When HgCl2 (Pnma) is measured, the volume is 27.37 Å³/atom (diffraction). Within revPBE+D3, HgCl2 (mercury chloride) (space group Pnma) is found to have a cell volume per atom of 27.5 Å^3/atom.